When MgBe2ZnSe4 in P-42m is calculated with HSE, the E$_{form}$ is -0.98 eV/atom.

When orthorhombic ScZnAu$_4$ in Cmmm, No. 65 is calculated with r²SCAN, the E$_{form}$ is -0.50 eV/atom.

We ran r²SCAN+D4 on rhombohedral In$_5$N$_4$P in R3m, No. 160 and found that its E$_{form}$ is -0.07 eV/atom.

We ran SevenNet-0 (machine-learned potential) on monoclinic Mg$_2$SiTeSe$_3$ in Cm, No. 8 and found that its E$_{form}$ is -0.80 eV/atom.

When monoclinic MgZnS$_2$ in Cm, No. 8 is calculated with MACE-MPA-0 (machine-learned potential), the E$_{form}$ is -1.11 eV/atom.

When orthorhombic Zn₄SSeTe₂ in Pmm2, no. 25 is calculated with PET-MAD-S 1.6 (machine-learned potential), the E$_{form}$ is -0.40 eV/atom.

When tetragonal Ta$_2$NbSi$_2$ in P4/mbm, No. 127 is calculated with LDA, the E$_{form}$ is -0.62 eV/atom.

We ran r²SCAN on cubic PtGe in P2$_1$3, No. 198 and found that its E$_{form}$ is -0.27 eV/atom. In experiments on PtGe (Pnma), the formation enthalpy is -91 kJ/mol (by direct synthesis calorimetry).